Rh5Cu3 (Cmmm) by HSE => density of electronic states g(E) within roughly 0.2 eV on either side of the Fermi level 0.745 states/eV per atom, Hill-averaged shear modulus G$_H$ 87.25 GPa, Young's modulus E in the Hill approximation 230.4 GPa, Poisson's ratio ν$_H$ in the Hill approximation 0.321, longitudinal acoustic velocity (polycrystalline average) 5.433 km s⁻¹, polycrystalline transverse sound velocity 2.792 km s⁻¹
GaVO$_3$ (No. 194) by HSE => net spin moment 0.40 μ_B/atom
Mg$_6$BeTe$_7$ (No. 146) by HSE => effective mass of electrons 0.18 m₀
HgCdS$_2$ (No. 8) by B3LYP (remark: doubtful: it includes the strain energy of another functional's geometry) => energy difference ΔE with respect to the Pna21 ordered configuration 0.176 meV per atom
C$_{17}$H$_{10}$N$_5$O$_8$Se$_4$ (No. 2) by rVV10 => bulk elastic modulus 16 GPa
Ni$_2$MgO$_3$ (No. 65) by GGA-PBEsol => density 5.404 g cm⁻³, average nearest-neighbour interatomic distance 1.906 Å, lattice parameter a 3.774 Å, unit-cell edge length b 10.77 Å, c-axis lattice parameter 2.869 Å, average Ni-site bond length (4 nearest neighbors) 1.872 Å
Sr3PtAl2InPb2 (Amm2) by DFT-LDA (remark: doubtful: it includes the strain energy of another functional's geometry) => ΔH$_f$ -0.57 eV per atom
InTi$_3$N (No. 221), under biaxial strain of -1% in the (001) plane by SOGGA => E(ε) − E(0) 0.307 meV per atom, average of the two in-plane principal stresses (tension taken as positive) -1.125 GPa
Bi2SSe2 (C2/m) by AM05 => hole eff. mass (directional harmonic avg.) 0.444 m₀
NbTiS$_4$ (No. 12) by HSE (remark: doubtful: it includes the strain energy of another functional's geometry) => ΔH$_f$ -1.05 eV per atom
H$_3$Se$_2$ (No. 1), under 3 GPa pressure by DFT-LDA => calculated minimum direct band gap 1.663 eV
Ta$_2$SrBa$_3$O$_9$ (No. 164) by SevenNet-l3i5 (machine-learned potential) => volume per atom 16.1 Å³/atom [lab value: Ta2SrBa3O9 (P63/mmc): volume 16.34 Å³/atom (diffraction)]